Formula	Symmetry	Case	Method	Remark	Result	measured
Cs3RbN6Cl2	P4	-	r2SCAN+D3(BJ)	-	average electron effective mass 0.79 mₑ	-
CaLa2VO6	R-3	-	PBEsol+SOC	-	maximum site-projected spin moment 0.895 Bohr magnetons; maximum absolute m_orb over all atomic sites 0.019 Bohr magnetons	-
8H-ZnS	P63mc	-0.8% biaxial strain in the (11-20) plane	r2SCAN	without LO-TO splitting	highest Γ-point phonon frequency 346 cm⁻¹	unstrained ZnS (F-43m): highest zone-centre phonon 278 cm⁻¹ (at 16 K, by Raman scattering)
Rb2MgGeO4	I-4	-	PBEsol	-	total (electronic + ionic) dielectric constant 9.5	-
C54 titanium digermanide	Fddd	-	r2SCAN+SOC	-	volume per atom 15.8 Å³/atom	volume 15.97 Å³/atom (diffraction)
TaVPt6	Cmmm	+2.4% (001) biaxial strain, out-of-plane dimension fixed	PBEsol	-	lowest zone-center optical phonon frequency (negative if imaginary) 48.05 cm⁻¹	-
D022 VPd3	I4/mmm	-	r2SCAN	-	total magnetic moment per atom 0.31 μ_B/atom	-
InGa2As2Sb	Cm	-	SG4	-	volume per atom 26.4 Å³/atom	-